| Formula | Symmetry | Case | Method | Remark | Result | expt. |
|---|---|---|---|---|---|---|
| W2SSe3 | Pmn2_1, orthorhombic | (001) biaxial strain, ε∥ = -2.25%, ε⊥ = 0 | PBE+D3(BJ) | without LO-TO splitting | highest optical phonon frequency at Γ 401 cm⁻¹ | - |
| Ge2VSbS5 | P3m1, trigonal | - | LDA | - | largest atomic spin magnetic moment 2.026 μ_B | - |
| Al2PSb | R3m, rhombohedral | -1% equibiaxial strain in (10-10) | PBEsol | - | strain energy 2.093 meV/atom; average in-plane stress (σxx + σyy)/2 (tensile > 0) -1.339 GPa | - |
| InBiPBr | - | two-dimensional crystal, biaxial strain ε∥ = +2% | MS2 | - | lowest q = 0 optical phonon frequency ν_opt (minus sign if imaginary) 58.75 cm⁻¹ | - |
| cubic ScN | - | - | RPBE | - | volume 11.7 A^3/atom | volume = 10.94 Å³/atom (diffraction) |
| Zn4Hg2SeSTe4 | C2, monoclinic | - | revTPSS | - | mh* (harmonic average over directions) 0.118 m0 | - |
| ZrTi3Si4 | Pm, monoclinic | - | r²SCAN | - | formation energy from the elements -0.82 eV per atom | - |
| GeBiGaSe4 | I-4m2, tetragonal | - | PBE | - | formation energy from the elements -0.20 eV per atom | - |
| TaSbSe5 | I4mm | - | LDA | - | electronic density of states near the Fermi level (within about 0.2 eV) 0.448 states/eV per atom | - |
| Cs3Fe2F7 | I4/mmm, tetragonal | - | PBE+U | - | largest atomic spin magnetic moment 3.770 μ_B | - |
| KLuF4 | R-3m, rhombohedral | - | PET-MAD-S 1.6 (machine-learned potential) | - | lowest q = 0 optical phonon frequency ν_opt (minus sign if imaginary) 84.66 cm⁻¹ | - |
| zinc-blende GaAs | F-43m | +2% uniaxial strain along [110] | GFN1-xTB (tight binding) | - | lowest q = 0 optical phonon frequency ν_opt (minus sign if imaginary) 204.4 cm⁻¹ | - |
| Ti3SiO8 | C2/m, monoclinic | +1% equibiaxial strain in (001) | rigid-ion Morse (force field) | - | volume 10.0 A^3/atom | - |
| TiTa2Nb3N6 | P3m1 | -0.8% biaxial strain in the (0001) plane | PBEsol | - | volume 10.3 A^3/atom | - |
| GeTiO4 | P312, trigonal | +1% equibiaxial strain in (0001) | rigid-ion Morse (force field) | doubtful | strain energy 2.330 meV/atom; average in-plane stress (σxx + σyy)/2 (tensile > 0) 1.690 GPa | - |
| HfTi3Si2Ge2 | Pm, monoclinic | (001) biaxial strain, ε∥ = -2.25%, ε⊥ = 0 | PBE | - | calculated band gap 0.00 eV | - |
| HfSSe | P2/m | - | PBE+D3(BJ) | - | cell parameter a 5.957 angstrom; cell parameter along the b axis 3.657 angstrom; lattice parameter c 6.320 angstrom; D_calc 6.985 g/cc; average nearest-neighbor distance 2.580 angstrom; lattice angle β of the conventional cell 91.20 degrees | - |
| Ni4GeSn | P-6m2, hexagonal | at p = 7.5 GPa | PBEsol | - | electronic density of states near the Fermi level (within about 0.2 eV) 0.581 states/eV per atom | - |
| Ge4SSe3 | Pm, monoclinic | - | PBE | doubtful | mh* (harmonic average over directions) 0.597 m0 | - |
| SnGe2WO8 | Cmm2, orthorhombic | - | LDA | - | electronic density of states near the Fermi level (within about 0.4 eV) 0.238 states/eV per atom | - |
| Co3Ni2Si10 | C2/m | +2.25% shear strain between [100] and [010] | MACE-MPA-0 (machine-learned potential) | - | strain energy 1.024 meV/atom; shearing stress 1.114 GPa | - |
| VReS2Se2 | P3m1 | on the lattice of MoReS2Se2 | LDA | - | magnetic moment per atom 0.00 μB per atom | - |
| CaZrP2 | R-3m, rhombohedral | - | MACE-MPA-0 (machine-learned potential) | - | formation energy from the elements -1.28 eV per atom | - |
| RuNiAl4 | R-3m, rhombohedral | +1% equibiaxial strain in (10-10) | PET-OMat-S (machine-learned potential) | - | volume 16.2 A^3/atom | - |